Calculated properties

At the GGA-PBEsol level, rhombohedral AlInO3 (space group R32) shows an atomic volume of 10.8 Å³/atom.
At the PET-OMAD-S (machine-learned potential) level, rhombohedral SiSn (space group R-3m) shows an atomic volume of 26.9 Å³/atom.
According to GGA-PBEsol, cubic CsI (space group Fm-3m) has an atomic volume of 55.8 Å³/atom. Measurements on CsI (Pm-3m) find a volume of 47.62 Å³/atom (diffraction).
At the PET-OMat-S (machine-learned potential) level, monoclinic MoTa2CN2 (space group Pm) shows an atomic volume of 10.8 Å³/atom.